Simulation summary

Compound, Space group, System, Method, Remark, Result, expt.
CrN (chromium nitride), "I4/mmm, tetragonal", "-4.5% biaxial strain in (001), no Poisson relaxation", PBEsol, -, mean distance to the nearest neighbour 1.948 Å; shortest distance from Cr to its first shell of neighbours 1.948 Å; longest distance from Cr to its first shell of neighbours 2.029 Å, -
Li2 O4 Si1 Sr1, "P3121, trigonal", strained +1.12% in shear between [11-20] and [1-100], HSE06@PBE, -, calculated band gap 6.5 eV, -
Ga-Zn compound GaZn, "P4/mmm, tetragonal", at the lattice parameters of AgZn, LDA, -, mean distance to the nearest neighbour 2.669 Å; mean distance from the Ga site to its 14 nearest neighbours 2.846 Å, -
ZnSe (zinc selenide), "P6422, hexagonal", -, SCAN, -, electron effective mass 0.10 electron masses, ZnSe (F-43m): electron mass 0.13 m_e
TiO2 (titanium oxide), "Fd-3m, cubic", "ε_[001] = -2.4%, uniaxial", PBE, without LO-TO splitting, highest zone-center phonon 974 cm⁻¹, "unstrained TiO2 (P42/mnm): highest zone-centre phonon 828 cm⁻¹ (300 K, polarised Raman)"
Pb-Bi compound PbBi, "Pm-3m, cubic", -, LAK, -, calculated band gap 0.0 eV, -
Sn2Ge3Si3, R3m, -, LDA, -, formation energy 0.1 eV per atom, -
Ge1 O8 Si2 Zr1, "P-1, triclinic", pressure: 12 GPa, PBEsol, -, electron effective mass 0.68 electron masses, -
Hf4ZrCN4, R3m, +2% biaxial strain in the (0001) plane, PBE, -, lattice constant a 3.299 Å; lattice constant c 38.99 Å; density 11.84 g/cm³; mean distance to the nearest neighbour 2.293 Å; shortest distance from N to its first shell of neighbours 2.270 Å; longest distance from N to its first shell of neighbours 2.342 Å, -
K3GaSe3 (potassium gallium selenide), "P21/c, monoclinic", "-4.5% biaxial strain in (010), no Poisson relaxation", PBE, -, electron effective mass 0.30 electron masses, -
Ga2B2N3As, Pmm2, -, LDA, -, calculated band gap 1.1 eV, -
CoBC, P-6m2, -, MACE-MPA-0 (machine-learned potential), without LO-TO splitting, highest zone-center phonon 738 cm⁻¹, -
SiGe7, Cm, at 2 GPa, r2SCAN, -, lattice constant a 14.70 Å; lattice constant b 3.938 Å; lattice constant c 6.820 Å; density 5.096 g/cm³; mean distance to the nearest neighbour 2.407 Å; shortest distance from Ge to its first shell of neighbours 2.387 Å, -
Ir-Ag compound IrAg, "R-3m, rhombohedral", -, MACE-MPA-0 (machine-learned potential), -, formation energy 0.4 eV per atom, -
LiBSe2, P3m1, -, PBE, -, volume 19 Å³ per atom, -
B1 Sb1, -, sheet, LDA (VWN), -, calculated smallest direct gap 0.331 eV, -
ReCl6, R-3, -1% uniaxial strain along [0001], r2SCAN+rVV10, -, magnetic moment 0.1 μB per atom, -
Co-Au-Sn compound Co3Au3Sn2, "Amm2, orthorhombic", -, MACE-MPA-0 (machine-learned potential), -, lowest optical phonon at the zone centre (negative if imaginary) 27.50 cm⁻¹, -
LiMg6InO8 (lithium magnesium indium oxide), "P4/mmm, tetragonal", under biaxial strain of -0.75% in the (110) plane, PBE, -, volume 10 Å³ per atom, -
ordered In0.25Sc0.75N, "Pmm2, orthorhombic", -, PBE, doubtful, electron effective mass 0.39 electron masses, -
Ag-Pd-Au-In compound AgPd2AuIn2, "P3m1, trigonal", -, PBEsol, -, density of states within about 0.2 eV of the Fermi level 0.388 states/eV per atom, -
GdO (gadolinium oxide), "R3m, rhombohedral", -, PBE, -, largest spin moment on one atom 6.766 μB, -
L12 Pd3Au, -, -, RPBE, -, density of states within about 0.2 eV of the Fermi level 1.316 states/eV per atom, -
BaSnTi2O6 (barium tin titanium oxide), "Imm2, orthorhombic", -, PBEsol, without LO-TO splitting, highest zone-center phonon 782 cm⁻¹, -